Calculated properties

formula; symmetry; system; lab value; theory; remark; result
Rb5ZnGeBr3; P-4m2; -; -; r2SCAN; -; net magnetic moment 0.00 μB per atom
troilite (FeS); -; -; -; HSE06; -; mean altermagnetic splitting in HSE06 0.023 eV
FeO; #14; -; FeO (Fm-3m): ordered moment = 4.03 μB (for Fe, for the composition Fe₀.₉₉O, at 8 K, by neutron diffraction, on a powder); r²SCAN+U; -; "largest atomic moment 3.30 μB; magnetisation 0.00 T; lead of parallel spins over the best other order -71.4 meV per magnetic atom"
Ni2Sc5SbO12; #24; -; -; r²SCAN+U+rVV10; -; calculated band gap 3.21 eV
V2TeSe3; #6; -; -; PBEsol+DMFT at 600 K with a fixed double counting, paramagnetic; -; "paramagnet's gap by DMFT 0.0 eV; mass enhancement by DMFT 2.10; electronic heat capacity coefficient γ by DMFT, per formula unit 44.2 mJ/(mol K²); instantaneous local moment by DMFT 2.03 μB; lasting local moment by DMFT 1.00 μB"
CoRh2Te4; #227; -; -; r2SCAN; -; formation energy -0.34 eV per atom
Li6MgI8; #225; -; -; HSE06; -; calculated band gap 4.49 eV
FeRuP3; #62; -; -; r²SCAN+rVV10; -; net magnetic moment 0.00 μB per atom
Ba2Sr3(BO3)3Cl; #20; -; -; r2SCAN; -; "shear modulus 21 GPa; Young's modulus 58 GPa"
GeS2; #63; (130)-oriented surface; -; r2SCAN; -; ionization potential 5.45 eV
Ba2ZrMoO6; #123; bands: r2scan, kelvin: 600; -; r²SCAN+DMFT on the frontier bands at 600 K; -; instantaneous local moment along one axis by DMFT on the frontier bands 1.95 μB
BiAl3Te3; R-3m; -; -; r²SCAN+rVV10; -; "density 4.95 g/cm³; energy above competing phases 29 meV/atom; cohesive energy 3.39 eV/atom"
Y8CoRhPd6Sb8; #216; double counting: fixed, bands: pbesol, kelvin: 600; -; PBEsol+DMFT at 600 K with a fixed double counting, paramagnetic; -; "paramagnet's gap by DMFT 0.0 eV; mass enhancement by DMFT 1.70; electronic heat capacity coefficient γ by DMFT, per formula unit 53.9 mJ/(mol K²); paramagnet's largest lasting local moment along one axis by DMFT 0.94 μB; largest instantaneous local moment along one axis by DMFT 1.49 μB"
LaAlO3; C2/c; -; La2Al2O6 (R-3c): formation enthalpy = -3588 kJ/mol (298 K); r²SCANh; -; formation energy -3.51 eV per atom
MgTeO3; #163; -; -; r²SCAN+rVV10; -; bulk modulus 40 GPa
Ca2Si; #225; -; Ca2Si (Pnma): formation enthalpy = -168 kJ/mol (powder, 298 K, Knudsen effusion mass spectrometry and microbalance); LAK; -; formation energy -0.48 eV per atom
MnFeSi2; P21; (021) surface; -; r2SCAN; -; surface energy 1.91 J/m²
Pt2Au2ZrO5; #31; -; -; r2SCAN; -; "density 11.93 g/cm³; energy above competing phases 122 meV/atom; cohesive energy 5.11 eV/atom; states at Fermi level 0.17 per eV per atom"
Cu3WSe5; #8; -; -; r²SCAN+rVV10; -; "density 6.97 g/cm³; energy above competing phases 52 meV/atom; cohesive energy 4.09 eV/atom; states at Fermi level 0.58 per eV per atom"
CrNb8VO7; P4/mmm; double counting: following, bands: pbesol, kelvin: 600; -; PBEsol+DMFT at 600 K; -; magnetic ions' share of the states at the poorer edge of the gap by DMFT, taken as 0 if there is no gap or a wide band sets it 0.00 %
GeRuSiO6; #162; -; -; r2SCAN; -; volume 8.8 Å³ per atom
KFe2P4; #139; -; -; r2SCAN; -; "density 3.87 g/cm³; energy above competing phases 162 meV/atom; cohesive energy 3.72 eV/atom; states at Fermi level 0.40 per eV per atom"
Zn3TiO5; #31; -; -; r2SCAN; -; volume 11.0 Å³ per atom
Zr3Nb2Sn2As; #87; -; -; r2SCAN; -; "density 8.00 g/cm³; energy above competing phases 185 meV/atom; cohesive energy 5.46 eV/atom; states at Fermi level 0.72 per eV per atom"
Li3GeS2; #164; -; -; r2SCAN; -; calculated band gap 0.36 eV
ZnAl2GeSe6; #81; -; -; r²SCAN+rVV10; -; "energy above competing phases 17 meV/atom; cohesive energy 3.70 eV/atom"
SrBi2NiSe5; P21/m; -; -; r2SCAN; the magnetic order is undecided; "largest atomic moment 0.53 μB; magnetisation 0.00 T; size of the spin polarisation at Fermi level 0.00 %; lead of parallel spins over the best other order -2 meV per magnetic atom"
Ag2BiIO6; R3; -; -; HSE06; -; calculated band gap 3.10 eV
Mg2Al2C2S; #166; -; -; HSE06; -; calculated least direct gap 3.61 eV
ZnSnS; #164; -; -; r²SCAN+rVV10; -; "density 4.73 g/cm³; energy above competing phases 308 meV/atom; cohesive energy 3.08 eV/atom; states at Fermi level 0.19 per eV per atom"
AlVO3; R-3; -; -; the RPA on formation and cohesion (on r²SCAN's orbitals); -; formation energy by the RPA -2.90 eV per atom
Rb7InGe8Te12; #146; -; -; r²SCAN+rVV10; -; net magnetic moment 0.00 μB per atom